Formula & Symmetry & System & expt. & Functional & Remark & Result \\
\hline
MgAgAs & P4/nmm & - & - & DFT-PBEsol & - & Debye characteristic temperature from elastic data 267.2 K \\
ZrTaV2Ge2 & P4mm & - & - & RPA@r2SCAN & - & heat of formation -0.59 eV/atom \\
Ag2CuNiIn4 & P-6m2 & 1/1 superlattice & - & WC & - & average DOS within approximately ±0.4 eV of the Fermi level 0.425 states/eV per atom \\
ZnCdAs4 & F222 & 1/1 superlattice & - & DFT-PBEsol & - & directionally averaged hole effective mass (harmonic mean) 0.198 m_e; G_H 24.50 GPa; Hill Young's modulus E_H 63.15 GPa; maximum zone-centre vibrational frequency of the computational cell 256.1 cm^-1; polycrystalline Poisson's ratio ν (Hill average) 0.289; polycrystalline longitudinal elastic wave velocity v_l 3.765 km s⁻¹ \\
omega-Ti & - & - & a = 4.627, c = 2.83 Å (polycrystal, X-ray diffraction); Ti (P63/mmc): density 4.5 g/cm³ (wire) & DFT-r2SCAN & - & a-axis lattice constant 4.570 Å; cell length c 2.824 Å; theoretical density 4.667 g/cc; average nearest-neighbor distance 2.701 Å; average distance between Ti and its 11 nearest neighbours 2.898 Å \\
Sr2MgGa7 & P-4m2 & - & - & PET-OMat-S (machine-learned potential) & - & bulk modulus K 44 GPa \\
Ba2OTe & P4/nmm & - & volume 31.49 Å³/atom (200 K, diffraction) & DFT-r2SCAN & - & mean atomic volume 32.3 Å^3/atom \\
MnAlB & C2/m & - & - & r2SCAN+rVV10 & - & mean atomic volume 10.2 Å^3/atom \\
TaCuNiPd & Pmm2 & 2/2 superlattice & - & EAM (force field) & - & mean atomic volume 13.6 Å^3/atom \\
Y3PSb2 & I4/mmm & - & - & MS1 & - & average DOS within approximately ±0.4 eV of the Fermi level 0.128 states/eV per atom \\
TiCrMn & I4mm & - & - & PBEsol+DMFT & - & largest long-lived d-shell local moment in the paramagnetic state 0.158 Bohr magnetons; max. instantaneous d moment 2.004 Bohr magnetons; m*/m_band 1.249 \\
CuPdSn & I4/mmm & - & - & DFT-HSE06 & - & theoretical band gap 0.00 eV \\
RbKCu2C4 & P-4m2 & 1/1 superlattice & - & DFT (LDA) & doubtful: it relaxed to a cell whose proportions differ from the given one's by over 8% & heat of formation 0.41 eV/atom \\
BaSr2TeSeS & P1 & 2/2 superlattice & - & DFT-PBEsol & - & mean atomic volume 32.6 Å^3/atom \\
CaIrO3-type MgGeO3 & - & - & MgGeO3 (phase not stated): refractive index 1.759 (at 589 nm, greatest principal value) & revM11 & - & absorption edge at α = 10 μm⁻¹ 11.22 eV; power reflection coefficient at 589 nm 5.474 %; index of refraction at 589 nm 1.611; k (589 nm) 0.000; index of refraction at 193 nm 1.672; k (193 nm) 0.000 \\
tetragonal CrB & - & - & CrB (Cmcm): volume 8.55 Å³/atom (diffraction) & DFT-PBEsol & - & mean atomic volume 8.1 Å^3/atom \\
WCo5 & Cmmm & - & - & DFT-r2SCAN & doubtful: it includes the strain energy of another functional's geometry & heat of formation 0.15 eV/atom \\
MgZnSn2Sb4 & I-4 & 3/3 superlattice & - & SevenNet-0 (machine-learned potential) & - & mean atomic volume 34.3 Å^3/atom \\
SrZnIn2Pb & I4mm & - & - & DFT-r2SCAN & - & average DOS within approximately ±0.4 eV of the Fermi level 0.301 states/eV per atom \\
Pt2Pd2Fe3Co3 & Pmn21 & 2/2 superlattice & - & DFT-HSE06 & - & average DOS within approximately ±0.4 eV of the Fermi level 0.366 states/eV per atom; spin polarization around the Fermi energy -34.64 %; maximum spin magnetic moment on a single atom 3.438 Bohr magnetons \\
NiAs-type AlAs & - & - & bulk modulus 73 GPa (NiAs type, high-pressure phase, extrapolated to zero pressure, EDXD) & DFT-r2SCAN & - & bulk modulus K 94 GPa \\
Ti2Tc2NiPdAl2 & P-4m2 & 2/2 superlattice & - & DFT-PBEsol & - & mean atomic volume 13.7 Å^3/atom \\
CsKRuI6 & F-43m & 1/1 superlattice & - & DFT-PBEsol & - & theoretical density 5.089 g/cc; average nearest-neighbor distance 2.951 Å; a-axis lattice constant 11.05 Å; average distance between K and its 12 nearest neighbours 3.909 Å; average distance between Cs and its 12 nearest neighbours 3.909 Å \\
CaMgNbN3 & C2 & - & - & DFT-r2SCAN & - & average electron effective mass 0.61 m_e \\